With PET-MAD-S 1.6 (machine-learned potential), we obtain for L12 TiAl3 (space group Pm-3m) a Hill-averaged shear modulus GH of 66.60 GPa, a modulus of elasticity (Hill average) of 162.3 GPa, a stiffness matrix element C11 of 166.6 GPa, a stiffness matrix element C12 of 60.67 GPa, a stiffness matrix element C44 of 77.64 GPa and a Poisson's ratio νH in the Hill approximation of 0.218. As measured, TiAl3 (tI8, I4/mmm) has a shear modulus of 93 GPa (polycrystal, average of single-crystal constants). As measured, TiAl3 (I4/mmm) has a Young's modulus of 215 GPa and a Poisson's ratio of 0.16 (single crystal).
With PET-OMat-S (machine-learned potential), we obtain for InBSb2 (space group R3m) a Hill-averaged shear modulus GH of 15.36 GPa, a modulus of elasticity (Hill average) of 41.55 GPa, a stiffness matrix element C11 of 59.53 GPa, a stiffness matrix element C12 of 26.58 GPa, a stiffness matrix element C13 of 51.48 GPa and a stiffness matrix element C33 of 95.85 GPa.
With PET-MAD-S 1.6 (machine-learned potential), we obtain for W2CSi (space group P-6m2) a Hill-averaged shear modulus GH of 146.9 GPa, a modulus of elasticity (Hill average) of 374.7 GPa, a stiffness matrix element C11 of 430.6 GPa, a stiffness matrix element C12 of 154.8 GPa, a stiffness matrix element C13 of 224.3 GPa and a stiffness matrix element C33 of 444.3 GPa.
With MACE-MPA-0 (machine-learned potential), we obtain for hafnium disilicide (space group Fddd, no. 70) a Hill-averaged shear modulus GH of 86.67 GPa, a modulus of elasticity (Hill average) of 216.6 GPa, a Poisson's ratio νH in the Hill approximation of 0.249, a longitudinal sound speed in the polycrystalline material of 5.677 km/s, an isotropic aggregate VS of 3.281 km/s and a Debye temperature ΘD from the average sound velocity of 429.1 K.